DFT results

compound & space group & system & method & remark & result & observed \\
\hline
SnGe5Si2 & Pmm2 & - & HISS & - & theoretical largest eigenvalue gap in the neighborhood of the Fermi level 0.843 eV; theoretical HOMO-LUMO energy gap ΔE$_{HL}$ 0.843 eV & - \\
InVO$_{4}$ & Cmcm, No. 63 & Zn-for-vanadium substitution, substituted fraction x = 1/6 & r2SCAN & doubtful & theoretical largest eigenvalue gap in the neighborhood of the Fermi level 1.762 eV & - \\
AgZn2InS4 & I-42m & - & DD-r2SCANH & - & theoretical largest eigenvalue gap in the neighborhood of the Fermi level 2.587 eV; theoretical HOMO-LUMO energy gap ΔE$_{HL}$ 2.587 eV & Ag0.5In0.5ZnS2 (alloy): optical gap 1.95 eV (solid solution of ZnS and AgInS2) \\
LiAl5O8 & P4332 & neutral Al-on-Li antisite, 56-atom cell & LDA & - & theoretical largest eigenvalue gap in the neighborhood of the Fermi level 5.162 eV; theoretical HOMO-LUMO energy gap ΔE$_{HL}$ 0.000 eV & - \\
In$_{5}$GaN$_{6}$ & P2, No. 3 & Zn-for-In substitution (site 2 of 3), substituted fraction x = 1/10 & HSE06 & - & theoretical largest eigenvalue gap in the neighborhood of the Fermi level 0.752 eV; theoretical HOMO-LUMO energy gap ΔE$_{HL}$ 0.000 eV & - \\
RbKNaSb & F$\bar{4}$3m, No. 216 & - & ωB97X & - & theoretical largest eigenvalue gap in the neighborhood of the Fermi level 5.510 eV; theoretical HOMO-LUMO energy gap ΔE$_{HL}$ 5.510 eV & - \\
CaBiO$_{3}$ & C2/c, No. 15 & neutral missing O atom (site 2 of 3), supercell size: 40 atoms & N12-SX & - & theoretical largest eigenvalue gap in the neighborhood of the Fermi level 1.715 eV; theoretical HOMO-LUMO energy gap ΔE$_{HL}$ 1.715 eV & - \\
MgHgZn$_{4}$S$_{6}$ & P3m1, No. 156 & neutral missing Zn atom (site 3 of 4), supercell size: 36 atoms & AM05 & - & theoretical largest eigenvalue gap in the neighborhood of the Fermi level 1.287 eV; theoretical HOMO-LUMO energy gap ΔE$_{HL}$ 0.000 eV & - \\
InGa$_{6}$As$_{7}$ & R3, No. 146 & Sb-for-As substitution (site 2 of 3), substituted fraction x = 1/14 & TPSS & - & theoretical largest eigenvalue gap in the neighborhood of the Fermi level 0.339 eV; theoretical HOMO-LUMO energy gap ΔE$_{HL}$ 0.339 eV & - \\
Cs$_{6}$Fe$_{2}$O$_{5}$ & Cm, No. 8 & - & r2SCAN & - & theoretical largest eigenvalue gap in the neighborhood of the Fermi level 1.920 eV; theoretical HOMO-LUMO energy gap ΔE$_{HL}$ 1.920 eV & - \\
Y2Ni2O7 & Fd-3m & neutral O vacancy (next to 4 Y), 44-atom cell & r2SCAN+rVV10 & - & theoretical largest eigenvalue gap in the neighborhood of the Fermi level 0.577 eV; theoretical HOMO-LUMO energy gap ΔE$_{HL}$ 0.000 eV & - \\
InGa$_{5}$S$_{6}$ & P3m1, No. 156 & Cd-for-In substitution, substituted fraction x = 1/4 & DD-RSH-CAM & - & theoretical largest eigenvalue gap in the neighborhood of the Fermi level 1.744 eV; net magnetic moment of the simulation cell (spin only) 1 Bohr magnetons; maximum atom-resolved spin moment 0.136 Bohr magnetons & - \\
Cd3PCl3 & Pm & - & HSE12+SOC & - & theoretical largest eigenvalue gap in the neighborhood of the Fermi level 2.449 eV; theoretical HOMO-LUMO energy gap ΔE$_{HL}$ 2.449 eV & Cd3PCl3 (phase not stated): optical gap 2.7 eV (UV-visible absorption) \\
KB$_{2}$SbO$_{6}$ & R$\bar{3}$, No. 148 & Ti-for-Sb substitution, substituted fraction x = 1/4 & HSE06 & - & theoretical largest eigenvalue gap in the neighborhood of the Fermi level 4.239 eV; theoretical HOMO-LUMO energy gap ΔE$_{HL}$ 0.485 eV; net magnetic moment of the simulation cell (spin only) 1 Bohr magnetons; maximum atom-resolved spin moment 0.111 Bohr magnetons & - \\
Mo$_{2}$S$_{3}$Se & Pmc2$_{1}$, No. 26 & - & evGW0@r2SCAN & - & theoretical largest eigenvalue gap in the neighborhood of the Fermi level 1.366 eV; theoretical HOMO-LUMO energy gap ΔE$_{HL}$ 1.366 eV & Mo2S3Se (alloy, P63/mmc): optical gap 1.79 eV (1 layer, photoluminescence) \\
CuSnAsS$_{4}$ & Imma, No. 74 & neutral missing Sn atom, supercell size: 28 atoms & HSE06 & - & theoretical largest eigenvalue gap in the neighborhood of the Fermi level 0.544 eV; theoretical HOMO-LUMO energy gap ΔE$_{HL}$ 0.000 eV & - \\
K$_{2}$LaO$_{6}$I & Fm$\bar{3}$m, No. 225 & N-for-O substitution, 4.17% N doping & r2SCAN & - & theoretical largest eigenvalue gap in the neighborhood of the Fermi level 2.112 eV; theoretical HOMO-LUMO energy gap ΔE$_{HL}$ 0.000 eV & - \\
MgNi$_{2}$O$_{5}$ & C222$_{1}$, No. 20 & neutral Mg interstitial, supercell size: 32 atoms & HISS & doubtful: the moment doesn't fit the electron count, so bands are partly filled on this k-mesh & theoretical largest eigenvalue gap in the neighborhood of the Fermi level 0.659 eV; theoretical HOMO-LUMO energy gap ΔE$_{HL}$ 0.000 eV; net magnetic moment of the simulation cell (spin only) 1 Bohr magnetons; maximum atom-resolved spin moment 1.369 Bohr magnetons & - \\
TiPtS4 & P-3m1 & - & HSE12s & - & theoretical largest eigenvalue gap in the neighborhood of the Fermi level 0.755 eV; theoretical HOMO-LUMO energy gap ΔE$_{HL}$ 0.755 eV & - \\
Mg$_{2}$SiO$_{4}$ & Fddd, No. 70 & Al-for-Si substitution, substituted fraction x = 1/4 & HSE06 & - & theoretical largest eigenvalue gap in the neighborhood of the Fermi level 5.003 eV; theoretical HOMO-LUMO energy gap ΔE$_{HL}$ 0.288 eV; net magnetic moment of the simulation cell (spin only) 1 Bohr magnetons; maximum atom-resolved spin moment 0.197 Bohr magnetons & undoped Mg2SiO4 (forsterite, olivine, Pnma): band gap 8.8 eV (approximate) \\
Al$_{3}$NP$_{2}$ & Imm2, No. 44 & - & HSE06 & - & theoretical largest eigenvalue gap in the neighborhood of the Fermi level 1.017 eV; theoretical HOMO-LUMO energy gap ΔE$_{HL}$ 1.017 eV & - \\
K$_{2}$CaSnO$_{4}$ & P2/m, No. 10 & neutral missing Sn atom, supercell size: 32 atoms & HSE06 & - & theoretical largest eigenvalue gap in the neighborhood of the Fermi level 2.013 eV; theoretical HOMO-LUMO energy gap ΔE$_{HL}$ 0.630 eV; net magnetic moment of the simulation cell (spin only) 4 Bohr magnetons; maximum atom-resolved spin moment 0.886 Bohr magnetons & - \\
Ba$_{2}$ScSbO$_{6}$ & Fm$\bar{3}$m, No. 225 & - & HISS & - & theoretical largest eigenvalue gap in the neighborhood of the Fermi level 6.349 eV; theoretical HOMO-LUMO energy gap ΔE$_{HL}$ 6.349 eV & band gap 4.2 eV (powder, diffuse reflectance) \\
CsPbI$_{3}$ & Cmcm, No. 63 & - & MGGAC & - & theoretical largest eigenvalue gap in the neighborhood of the Fermi level 3.127 eV; theoretical HOMO-LUMO energy gap ΔE$_{HL}$ 3.127 eV & - \\